NbCl4 (space group C2/m, monoclinic)
functional: r2SCAN+rVV10
mean atomic volume: 24 Å³ per atom
observed: volume = 24.57 Å³/atom (diffraction)

ZnAl2Se4 (space group Pm, monoclinic)
functional: HSEsol
mean atomic volume: 24 Å³ per atom
observed: ZnAl2Se4 (I-4): volume = 23.58 Å³/atom (diffraction)

MnNi6Ge4Si2 (space group P6/mmm, hexagonal)
functional: DFT-r2SCAN
mean atomic volume: 13 Å³ per atom

YCr4Al8 (space group I4/mmm, tetragonal)
functional: DFT-r2SCAN
mean atomic volume: 16 Å³ per atom

Sc2ZnGe (space group Amm2)
functional: DFT-r2SCAN
mean atomic volume: 19 Å³ per atom

cubic double perovskite Sr2AlSbO6
functional: r2SCANh
mean atomic volume: 12 Å³ per atom

RbF·2H2O (space group Fmm2)
functional: DFT-r2SCAN
mean atomic volume: 11 Å³ per atom

MoKrI3 (space group P63/mmc)
functional: HSE06+D3
mean atomic volume: 37 Å³ per atom